Computed values

hybrid DFT (HSE06) run on WNbCsO6 (Cc, No. 9) finished: calculated bandgap energy = 4.5 eV [experimental value: WNbCsO6 (alloy, Fd-3m): band gap = 3.5 eV (diffuse reflectance)]